Computed values

r²SCAN+rVV10 predicts that NaTa2O5 (space group Cmmm) has a volume of 12.1 Å^3/atom.

r²SCAN+rVV10 predicts that La2CdSe4 (space group I-42d) has a volume of 26.1 Å^3/atom.

r²SCAN predicts that Ca2Pt3Ga (space group R-3m) has a volume of 18.5 Å^3/atom.

r²SCAN predicts that Ni2H (space group R-3m) has a volume of 8.1 Å^3/atom.

r²SCAN+U predicts that Gd2NiCoO6 (space group R-3) has a volume of 10.8 Å^3/atom.

When HgIn2S4 (Fd-3m) is measured, the volume is 22.57 Å³/atom (diffraction). r²SCAN gives HgIn2S4 (space group Fd-3m) a volume of 23.4 Å^3/atom.

r²SCAN predicts that LaNi4Be (space group P-6m2) has a volume of 13.6 Å^3/atom.

r²SCAN gives K2HgSnS4 (space group I-42m) a volume of 25.9 Å^3/atom.